First-principles data

We ran PET-OMat-S (machine-learned potential) on Cd2Ge2PAs3 in C2, #5 and found that its mean atomic volume is 26 Å^3/atom.
We ran DFT-r2SCAN on BaCuBi in I41md and found that its mean atomic volume is 31 Å^3/atom. Experiment gives BaCuBi (P63/mmc) a volume of 30.43 Å³/atom (diffraction).